How well do first-principles methods describe C8N4S3 (P21/c)?

Volume. Calculations give 15.37 Å³/atom with r2SCAN+rVV10. Experiment gives 15.92 Å³/atom (150 K, diffraction).